Calculated properties

monoclinic YScAu$_2$Sn$_2$ (Pm, #6) / r²SCAN / shortest Au–Sn bond length 2.77 Å / shortest Sc–Au bond length 2.78 Å / shortest Y–Au bond length 2.86 Å
Ca3Rh4Sn13 (Pm-3n) / r²SCAN / N(E$_F$) including spin-orbit coupling 0.48 per eV per atom
monoclinic Cu$_{11}$Zn (P2/m, #10) / r²SCAN / interband part of Im ε(ω) at a photon energy of 0.5 eV 14 / interband part of Im ε(ω) at a photon energy of 0.75 eV 4.7 / interband part of Im ε(ω) at a photon energy of 1 eV 2.3 / interband part of Im ε(ω) at a photon energy of 1.25 eV 1.4 / interband part of Im ε(ω) at a photon energy of 1.5 eV 1.0 / interband part of Im ε(ω) at a photon energy of 2 eV 6.1
tetragonal Nb$_3$Au$_2$ (I4/mmm, #139) / r²SCAN / mean Bader atomic volume of niobium 16.2 Å³ / mean Bader atomic volume of gold 19.9 Å³
monoclinic Ta$_2$PdSe$_4$S$_2$ (C2/m, #12) / r²SCAN+rVV10 / interband part of Im ε(ω) at a photon energy of 3 eV 13 / interband part of Im ε(ω) at a photon energy of 5 eV 10
triclinic Y$_4$Ni$_3$FeO$_{12}$ (P-1, #2) / HSE06 / calculated single-spin-channel band gap 3.69 eV
Sr2DyCu2GaO7 (Ima2, orthorhombic) / r²SCAN / b-axis hole effective mass 0.32 m_e / hole effective mass along c 0.49 m_e
ZnIn2 (Fm-3m) / r²SCAN / ΔH$_f$ -0.01 eV/atom
TaRu6Al5 (Cmmm) / r²SCAN (remark: metallic, and in good metals electrons carry most of the heat) / Pugh's ductility index (B/G) 1.91 / longitudinal wave velocity 6.50 km s⁻¹ / shear sound velocity 3.61 km s⁻¹ / average sound velocity 4.02 km s⁻¹ / θ$_{Debye}$ 501 K / κ$_{ph}$,min 1.3 W/m-K
tetragonal YNiRh$_4$Ga$_2$ (P4/mmm, #123) / r²SCAN / mean Bader atomic volume of yttrium 12.4 Å³ / mean Bader atomic volume of nickel 10.8 Å³ / mean Bader atomic volume of rhodium 17.2 Å³ / mean Bader atomic volume of gallium 12.6 Å³
rhombohedral Sr$_2$La$_3$Co$_4$FeO$_{15}$ (R3m, #160) / r²SCAN+U / DOS(E$_F$) 0.079 per eV per atom
rhombohedral KLi$_2$LaBr$_6$ (R3, #146) / r²SCAN+rVV10 / ΔH$_f$ -1.96 eV/atom
Sc2Ir5Ge (Pbam) / r²SCAN / N(E$_F$) including spin-orbit coupling 0.29 per eV per atom
Ta2SiH (I4/mcm) / r²SCAN / interband part of Im ε(ω) at a photon energy of 3 eV 17 / interband part of Im ε(ω) at a photon energy of 5 eV 9.5
Mn3(P2O7)2 (P1) / r²SCAN+U shifted to the HSE06 gap / refractive index extrapolated to infinite wavelength 1.85 / ε$_{inf}$ 3.41 / n(589 nm) 1.78 / long-wavelength birefringence 0.448 / Δn at 589 nm 0.711 / E$_{onset}$ (direct absorption, α = 1/μm) 1.47 eV
monoclinic Sc$_4$HfZr (C2/c, #15) / r²SCAN / bulk modulus 67 GPa
LaRh2P (Cmcm) / r²SCAN / elastic stiffness constant C$_{11}$ 211 GPa / elastic stiffness constant C$_{12}$ 113 GPa / elastic stiffness constant C$_{13}$ 112 GPa / elastic stiffness constant C$_{22}$ 186 GPa / elastic stiffness constant C$_{23}$ 111 GPa / elastic stiffness constant C$_{33}$ 218 GPa
K2NbTe3O12 (R-3m) / r²SCAN / ΔH$_f$ -1.63 eV/atom
orthorhombic Ca$_5$Pd$_2$Au$_2$ (Cmce, #64) / r²SCAN / average Bader charge of Ca 1.34 e / average Bader charge of Pd -1.70 e / average Bader charge of Au -1.65 e
tetragonal YRuRhGa$_2$ (I-4m2, #119) / r²SCAN / real part of the dielectric constant at a wavelength of 633 nm -1.8 / ε$_2$ at 633 nm 19
Ca5InAl5 (P-6m2) / r²SCAN / free-carrier plasma energy without interband screening 2.98 eV / lowest bulk plasmon energy 11.90 eV / localized surface plasmon resonance quality factor −ε$_1$/ε$_2$ at 633 nm 0.21 / absorptance averaged over the solar spectrum in the opaque limit 41 % / visible light transmission (VLT) through a 10 nm film 27 % / energy width ΔE of the hyperbolic window 0.00 eV
Rb4La3YS8 (R-3m) / r²SCAN+rVV10 / average electron effective mass 0.73 m_e
orthorhombic Hf$_2$IrPd (Cmcm, #63) / r²SCAN / wavelength of the dip in reflectivity 410 nm / reflectivity at the bottom of the spectral dip 39 %
triclinic Li$_6$Zn$_3$(BO$_3$)$_4$ (P-1, #2) / r²SCAN / volume per atom 9.9 Å3/atom [lab value: volume 10.04 Å³/atom (296 K, diffraction)]